{"compound": "VTi₄CN₄", "space_group": "No. 160", "system": "+0.75% isotropic strain within the (0001) plane", "method": "DFT-PBE", "V/N [A^3/atom]": 9.6}
{"compound": "CuW", "space_group": "No. 129", "method": "EAM (force field)", "remark": "doubtful: it relaxed to a cell whose proportions differ from the given one's by over 8%", "V/N [A^3/atom]": 14.5}
{"compound": "Fe₃Zr₂Ge", "space_group": "No. 194", "system": "-3.6% isotropic strain within the (0001) plane", "method": "DFT-r2SCAN", "V/N [A^3/atom]": 14.3}
{"compound": "CsSn2Cl5", "space_group": "I4/mcm", "method": "PET-OMat-S (machine-learned potential)", "V/N [A^3/atom]": 33.0, "measured": "volume = 30.91 Å³/atom (diffraction)"}
{"compound": "Al₈Te₃Se₃S₂", "space_group": "No. 156", "method": "MACE-MPA-0+D3(BJ) (machine-learned potential)", "V/N [A^3/atom]": 26.0}
{"compound": "Cd₃MgO₄", "space_group": "No. 156", "system": "+1% uniaxial deformation along [0001]", "method": "DFT-PBE", "V/N [A^3/atom]": 15.9}
{"compound": "Zr₂S₃Te", "space_group": "No. 31", "method": "rev-vdW-DF2", "V/N [A^3/atom]": 24.6}
{"compound": "NaCl-type CdTe", "system": "-3% isotropic strain within the (001) plane", "method": "DFT-PBEsol", "V/N [A^3/atom]": 25.8, "measured": "unstrained CdTe (F-43m): volume = 34.01 Å³/atom (diffraction)"}
{"compound": "SnGeSeTe", "space_group": "No. 160", "system": "+1% isotropic strain within the (112̄0) plane", "method": "PET-OMat-S (machine-learned potential)", "V/N [A^3/atom]": 28.9}
{"compound": "LiPtSi", "space_group": "No. 216", "method": "DFT-r2SCAN", "V/N [A^3/atom]": 15.3}
{"compound": "La₂S₂Te", "space_group": "No. 139", "system": "at a pressure of 6 GPa", "method": "DFT-PBEsol", "V/N [A^3/atom]": 25.8}
{"compound": "ZnCdO₂", "space_group": "No. 156", "method": "DFT-PBE", "V/N [A^3/atom]": 14.5}
{"compound": "Nb₇HfN₈", "space_group": "No. 65", "method": "DFT-PBEsol", "V/N [A^3/atom]": 10.6}
{"compound": "HfTi2IrSi4", "space_group": "Pm", "system": "+2.4% biaxial strain in the (001) plane", "method": "DFT-PBE", "V/N [A^3/atom]": 15.5}
{"compound": "GaAs", "space_group": "No. 194", "method": "DFT-PBEsol", "V/N [A^3/atom]": 19.0, "measured": "GaAs (F-43m): volume = 22.59 Å³/atom (diffraction)"}
{"compound": "Al₂Sc₃N₅", "space_group": "No. 71", "system": "+1% isotropic strain within the (001) plane", "method": "PET-OMat-S (machine-learned potential)", "V/N [A^3/atom]": 10.6}
{"compound": "LiKS₂", "space_group": "No. 194", "method": "SevenNet-0 (machine-learned potential)", "V/N [A^3/atom]": 24.1}
{"compound": "AlIn₂As₃", "space_group": "No. 9", "system": "+2% isotropic strain within the (010) plane", "method": "PET-OMAD-S (machine-learned potential)", "V/N [A^3/atom]": 27.0}
{"compound": "PbGe₃", "space_group": "No. 186", "method": "PET-MAD-S 1.6 (machine-learned potential)", "V/N [A^3/atom]": 27.6}
{"compound": "MnPSe₃", "space_group": "No. 12", "method": "rev-vdW-DF2", "V/N [A^3/atom]": 23.2}
{"compound": "NiTa2", "space_group": "Fm-3m", "method": "DFT-PBEsol", "V/N [A^3/atom]": 17.0, "measured": "NiTa2 (I4/mcm): volume = 15.69 Å³/atom (diffraction)"}
{"compound": "ZnLi₂", "space_group": "No. 191", "method": "DFT (LDA)", "V/N [A^3/atom]": 13.9}
{"compound": "In7AlN8", "space_group": "Pm", "system": "+1% biaxial strain in the (001) plane", "method": "GFN1-xTB (tight binding)", "V/N [A^3/atom]": 16.9}
{"compound": "hexagonal Gd2O3", "space_group": "P-3m1", "method": "DFT-PBE", "V/N [A^3/atom]": 14.5, "measured": "Gd2O3 (Ia-3): volume = 15.70 Å³/atom (diffraction)"}